First-principles data

β-zinc diphosphide
functional: r2SCAN meta-GGA
average volume per atom: 19.6 Å3/atom
lab value: ZnP2 (P41212): volume = 19.99 Å³/atom (diffraction)

Li2MgGeS4 (I-4)
functional: r2SCAN meta-GGA
average volume per atom: 20.9 Å3/atom

Hf<sub>4</sub>ScN<sub>5</sub> (R-3m)
functional: r2SCAN meta-GGA
average volume per atom: 11.5 Å3/atom

PrRu3B2 (P6/mmm)
functional: r2SCAN meta-GGA
average volume per atom: 13.5 Å3/atom
lab value: volume = 13.38 Å³/atom (diffraction)

Sr4Zn3Ge (Amm2)
functional: r2SCAN meta-GGA
average volume per atom: 30.7 Å3/atom

Zr<sub>3</sub>Sc<sub>2</sub>Ge<sub>4</sub> (P2<sub>1</sub>/c)
functional: r2SCAN meta-GGA
average volume per atom: 19.7 Å3/atom

Al<sub>5</sub>C<sub>3</sub>N (P6<sub>3</sub>/mmc), spin polarisation off
functional: r2SCAN meta-GGA
average volume per atom: 11.1 Å3/atom
lab value: Al5C3N (P63mc): volume = 11.22 Å³/atom (diffraction)

half-Heusler BiPdLa
functional: r2SCAN meta-GGA
average volume per atom: 27.7 Å3/atom

BaLaGa3O7 (Cmm2)
functional: r2SCAN meta-GGA
average volume per atom: 15.1 Å3/atom

Pr5GeSi2 (I4/mcm)
functional: r2SCAN meta-GGA
average volume per atom: 27.5 Å3/atom

Sr<sub>4</sub>GeN<sub>4</sub> (C2/c)
functional: r2SCAN+rVV10
average volume per atom: 18.0 Å3/atom

ZnAlSbTe (R3m)
functional: r2SCAN+rVV10
average volume per atom: 28.7 Å3/atom

Dy<sub>4</sub>S<sub>3</sub> (R-3m)
functional: r2SCAN+rVV10
average volume per atom: 22.8 Å3/atom

Sn<sub>2</sub>Ru (I4/mcm)
functional: r2SCAN meta-GGA
average volume per atom: 19.6 Å3/atom
lab value: volume = 19.37 Å³/atom (diffraction)

SrPd5As3 (Cmcm)
functional: r2SCAN meta-GGA
average volume per atom: 18.5 Å3/atom

Mg4CdSe5 (I-4)
functional: r2SCAN+rVV10
average volume per atom: 26.5 Å3/atom

Cd<sub>3</sub>TeS<sub>2</sub> (Fdd2)
functional: r2SCAN+rVV10
average volume per atom: 27.9 Å3/atom

NaDyS2 (R-3m)
functional: rev-vdW-DF2
average volume per atom: 22.3 Å3/atom

AgNbMg (P4/nmm)
functional: r2SCAN meta-GGA
average volume per atom: 19.0 Å3/atom

zinc cyanamide (I-42d)
functional: r2SCAN+rVV10
average volume per atom: 12.8 Å3/atom
lab value: volume = 13.16 Å³/atom (293 K, diffraction)

NiBaN (Pnma)
functional: r2SCAN meta-GGA
average volume per atom: 19.9 Å3/atom
lab value: volume = 19.89 Å³/atom (diffraction)

Ba<sub>2</sub>GeP<sub>2</sub> (P2<sub>1</sub>/c)
functional: r2SCAN meta-GGA
average volume per atom: 30.0 Å3/atom

CsCl-type FeV
functional: r2SCAN meta-GGA
average volume per atom: 12.6 Å3/atom
lab value: volume = 12.32 Å³/atom (diffraction)

Nb<sub>2</sub>Sb<sub>4</sub>O<sub>11</sub> (P-1)
functional: r2SCAN meta-GGA
average volume per atom: 14.9 Å3/atom

Ta<sub>3</sub>PbS<sub>6</sub> (P6<sub>3</sub>/mcm)
functional: r2SCAN+rVV10
average volume per atom: 21.5 Å3/atom

Al<sub>10</sub>ZnO<sub>16</sub> (R3m)
functional: r2SCAN+rVV10
average volume per atom: 9.2 Å3/atom

InCuTeS (Cc)
functional: HSE06 hybrid DFT
average volume per atom: 25.7 Å3/atom

PdTeBr<sub>2</sub> (P-1)
functional: HSE06+D3
average volume per atom: 26.2 Å3/atom

InGaBi2 (P-4m2)
functional: r2SCAN+rVV10
average volume per atom: 28.7 Å3/atom

Co<sub>12</sub>Mn<sub>5</sub>Y<sub>2</sub> (R-3m)
functional: r2SCAN meta-GGA
average volume per atom: 13.5 Å3/atom

Nb<sub>4</sub>KO<sub>6</sub> (P4/mmm)
functional: r2SCAN meta-GGA
average volume per atom: 12.9 Å3/atom
lab value: volume = 12.86 Å³/atom (diffraction)

Pb<sub>3</sub>Pa (Pm-3m)
functional: DFT (PBEsol)
average volume per atom: 26.6 Å3/atom